{"compound": "CdIn5O8", "space_group": "F-43m", "method": "r²SCAN", "shear modulus of elasticity [GPa]": 45, "modulus of elasticity [GPa]": 123}
{"compound": "Sc2SiSe", "space_group": "#63", "method": "r²SCAN", "shear modulus of elasticity [GPa]": 63, "modulus of elasticity [GPa]": 154}
{"compound": "Zr5CrSb2", "space_group": "#140", "method": "r²SCAN", "shear modulus of elasticity [GPa]": 56, "modulus of elasticity [GPa]": 144}
{"compound": "TbFeO3 (terbium orthoferrite)", "space_group": "#62", "method": "r2SCAN+U", "shear modulus of elasticity [GPa]": 91, "modulus of elasticity [GPa]": 237}
{"compound": "BiRuTe", "space_group": "#14", "method": "r²SCAN", "shear modulus of elasticity [GPa]": 69, "modulus of elasticity [GPa]": 171}
{"compound": "Ti3MoGa2", "space_group": "#65", "method": "r²SCAN", "shear modulus of elasticity [GPa]": 73, "modulus of elasticity [GPa]": 188}
{"compound": "RbRhBi3", "space_group": "#11", "method": "r2SCAN+rVV10", "shear modulus of elasticity [GPa]": 11, "modulus of elasticity [GPa]": 29}
{"compound": "A15 trichromium silicide", "method": "r²SCAN", "shear modulus of elasticity [GPa]": 160, "modulus of elasticity [GPa]": 353, "expt.": "shear modulus = 137 GPa, Young's modulus = 342 GPa (single crystal, Voigt-Reuss mean of ultrasonic elastic constants)"}
{"compound": "scheelite-type silver pertechnetate", "method": "r²SCAN", "shear modulus of elasticity [GPa]": 14, "modulus of elasticity [GPa]": 37}
{"compound": "Al4SiO8", "space_group": "#2", "method": "r²SCAN", "shear modulus of elasticity [GPa]": 102, "modulus of elasticity [GPa]": 258}
{"compound": "SrCuP", "space_group": "#194", "method": "r²SCAN", "shear modulus of elasticity [GPa]": 52, "modulus of elasticity [GPa]": 125}
{"compound": "Al8SbP7", "space_group": "#216", "method": "r²SCAN", "shear modulus of elasticity [GPa]": 48, "modulus of elasticity [GPa]": 122}
{"compound": "InGaS3", "space_group": "Cmc21", "method": "r2SCAN+rVV10", "shear modulus of elasticity [GPa]": 18, "modulus of elasticity [GPa]": 48}
{"compound": "Sc5Bi4Te", "space_group": "#87", "method": "r2SCAN+rVV10", "shear modulus of elasticity [GPa]": 39, "modulus of elasticity [GPa]": 99}
{"compound": "Sc5O7", "space_group": "#12", "method": "r²SCAN", "shear modulus of elasticity [GPa]": 94, "modulus of elasticity [GPa]": 242}
{"compound": "CuVF6", "space_group": "P-1", "method": "r²SCAN", "shear modulus of elasticity [GPa]": 27, "modulus of elasticity [GPa]": 62}